1. MoReB₄ (space group P-6m2): r²SCAN net spin moment 0.00 μB per atom
2. Ta₅W₂Mo₂B₂ (space group Cmmm): r²SCAN net spin moment 0.00 μB per atom
3. Al₃B₅ (space group R-3m): r²SCAN net spin moment 0.00 μB per atom
4. Hf₆Co₂O (space group C2/m): r²SCAN net spin moment 0.00 μB per atom
5. La2GeS (space group R-3m): r²SCAN net spin moment 0.00 μB per atom
6. CeThO₄ (space group R-3m): HSE06 net spin moment 0.00 μB per atom
7. ordered W₀.₅Mo₀.₅S₂ (space group R-3m): r2SCAN+rVV10 net spin moment 0.00 μB per atom
8. AuO (space group C2/c): r²SCAN net spin moment 0.00 μB per atom
9. Sc3MnC4 (space group Immm): r²SCAN net spin moment 0.00 μB per atom
10. Na₃TaO₄ (space group C2/c): r2SCAN+rVV10 net spin moment 0.00 μB per atom
11. Li3MgSi4 (space group P41): r²SCAN net spin moment 0.00 μB per atom
12. KCuMgSiS₄ (space group Pc): r²SCAN net spin moment 0.00 μB per atom
13. Sr₃Ca₃HfSn₅O₁₈ (space group P2₁/m): HSE06 net spin moment 0.00 μB per atom
14. SrNd3Ti4O12 (space group Pm): r²SCAN (remark: 4f moments left out; the magnetic order is undecided) net spin moment 0.15 μB per atom
15. B1 SrTe: r2SCANh net spin moment 0.00 μB per atom
16. Hf₃NH₄ (space group R-3m): GGA-PBEsol net spin moment 0.00 μB per atom
17. Na2AlGeO3N (space group Pmn21): HSE06 net spin moment 0.00 μB per atom
18. Zn₅Ga₂₀O₂N₂₂ (space group Imm2): r²SCAN net spin moment 0.00 μB per atom
19. Ti₃Mo₃Ga₂ (space group R32): r²SCAN (remark: the magnetic order is undecided) net spin moment 0.06 μB per atom
20. Cu₃In (space group I4/mmm): LDA net spin moment 0.00 μB per atom
21. BaTe₃ (space group P-42₁m): r2SCANh net spin moment 0.00 μB per atom
22. CaMg₂ (space group I4/mmm): r²SCAN net spin moment 0.00 μB per atom
23. PbBiHfO₄Cl (space group P2₁/c): r2SCAN+rVV10 net spin moment 0.00 μB per atom
24. FrMgF₃ (space group Pm-3m): HSE06 net spin moment 0.00 μB per atom
25. NaNbO3 (space group R3c): r²SCAN net spin moment 0.00 μB per atom
26. wurtzite InSb: HSE06 net spin moment 0.00 μB per atom
27. CoPt3 (space group Pm-3m): r²SCAN net spin moment 0.77 μB per atom [expt.: saturation moment per atom = 0.61 μB]
28. Fe₄RuSi₅ (space group R-3m): GGA-PBEsol net spin moment 0.00 μB per atom
29. HfTiAl5Si (space group Pmm2): r²SCAN net spin moment 0.00 μB per atom
30. CsB₆As₅ (space group C2/m): HSE06 net spin moment 0.00 μB per atom
31. Tl₃InSb₂Te₂Se₄ (space group P3m1): r²SCAN net spin moment 0.00 μB per atom
32. Cs₄MgSb₂ (space group R-3m): r2SCAN+rVV10 net spin moment 0.00 μB per atom